According to PET-MAD-S 1.6 (machine-learned potential), TaVO5 [Cmcm] (under 6 GPa) has a V/N of 14.6 A^3/atom. Experimentally, TaVO5 (Pnma) at ambient pressure has a volume of 16.19 Å³/atom (diffraction).

According to PBEsol, HfO2 [Pca21] (-0.8% uniaxial strain along [010]) has a CBM effective mass of 1.71 mₑ.

At the PBE level, ordered Mg0.25Zn0.75S0.5Se0.5 [P3m1] (-2.25% strain applied along the [0001] axis) shows a lowest q = 0 optical phonon frequency ν_opt (minus sign if imaginary) of 43.54 cm^-1.

According to MACE-MPA-0 (machine-learned potential), GePb2O6 [C222] has a V/N of 23.6 A^3/atom.

According to HSE06, CaLa2TiO6 [R-3] has a theoretical E_g of 4.84 eV.

According to PET-OMAD-S (machine-learned potential), HfZr2NbN4 [Cmmm] (+2.25% biaxial strain in the (001) plane, other dimensions held) has an E(ε) − E(0) of 20.79 meV/atom and a direction-averaged in-plane stress σ_ip (positive for tension) of 12.17 GPa.

According to PBEsol, AgBeN [P21/c] has a polycrystalline shear wave velocity of 2.512 km s⁻¹ and a Debye characteristic temperature from elastic data of 372.9 K.

At the PBE level, TiMoCoAl [Pmmm] shows a density of states within about 0.2 eV of the Fermi energy of 1.105 states/eV per atom and an average Fermi velocity of 2.952 10⁵ m/s.

At the PBE level, ordered Hf0.5Ti0.5Te2 [P-4m2] shows an E_f of -0.40 eV atom⁻¹.

According to PBE, Hf2ZrS6 [R-3] (ε_biax = +2.25% in the (0001) plane, all other strains zero) has a theoretical E_g of 0.98 eV.

According to r2SCAN, orthorhombic osmium diboride [Pmmn] (under 12 GPa) has an a of 2.841 Å, a cell parameter along the b axis of 4.638 Å, a cell length c of 4.044 Å, a mass per unit volume of 13.20 g/cc, an average nearest-neighbour interatomic distance of 1.917 Å and a shortest B nearest-neighbour distance of 1.798 Å. As measured, OsB2 (orthorhombic OsB2 type, Pmmn) has a = 4.673, b = 2.87, c = 4.079 Å (single crystal, 100 K, Pmmn setting, single-crystal XRD, on the paper's own axes). As measured, OsB2 (orthorhombic, Pmmn) at ambient pressure has a density of 12.83 g/cm³ (theoretical density from lattice).

According to PET-OMat-S (machine-learned potential), Ag2PdSn [P3m1] has a lowest q = 0 optical phonon frequency ν_opt (minus sign if imaginary) of 48.01 cm^-1.

According to r2SCAN+D3(BJ), calcite LuBO3 [R-3c] (-2% biaxial strain in the (0001) plane) has a CBM effective mass of 0.50 mₑ.

At the PBEsol level, Ba2TiVS6 [P-3m1] (+1.5% uniaxial strain along [11-20]) shows a V/N of 21.6 A^3/atom.

According to r2SCAN, Sn4Ge4SeTe7 [Cm] (-2.25% biaxial strain in the (100) plane) has a theoretical E_g of 0.21 eV.

At the EAM (force field) level, Fe2CoCu [P2/m] (+2.4% biaxial strain in the (001) plane) shows a V/N of 12.0 A^3/atom.

At the PBE level, ordered Si0.5Sn0.5 [Pm-3m] shows a density of states within about 0.2 eV of the Fermi energy of 0.558 states/eV per atom, an average Fermi velocity of 13.55 10⁵ m/s and an energy relative to the P2/c phase of 184.2 meV/atom.

At the rVV10 level, VFeP2S6 [C2] (at 1 GPa) shows a distance from iron to the furthest atom in its first coordination sphere of 2.675 Å and a volume change of -2.702 %.

At the EAM (force field) level, TiMoAl6 [C2/m] (remark: doubtful: it relaxed to a cell whose proportions differ from the given one's by over 8%) shows a V/N of 17.0 A^3/atom.

At the PBEsol level, disilicon dinitride oxide (Si2N2O) [Cmc21] (ε_biax = +3% in the (100) plane, all other strains zero) shows an average nearest-neighbour interatomic distance of 1.686 Å, a shortest O nearest-neighbour distance of 1.640 Å and a distance from oxygen to the furthest atom in its first coordination sphere of 1.640 Å.

According to revPBE, GaInSb2 [P3m1] has an E_f of -0.15 eV atom⁻¹.

At the PBE+D3(BJ) level, ordered InTe0.5Se0.5 [R3m] shows an a of 4.185 Å, a cell length c of 25.41 Å, a mass per unit volume of 5.640 g/cc and an average nearest-neighbour interatomic distance of 2.756 Å.

According to HSE06@PBE, cubic LAO [Pm-3m] (ε_biax = +1.6% in the (001) plane, all other strains zero) has a theoretical smallest direct gap of 5.208 eV. As measured, unstrained LaAlO3 (R-3c) has a band gap of 5.6 eV (single crystal, optical measurement).

At the PET-MAD-S 1.6 (machine-learned potential) level, HfTi2Nb2N5 [R3m] shows a V/N of 10.5 A^3/atom.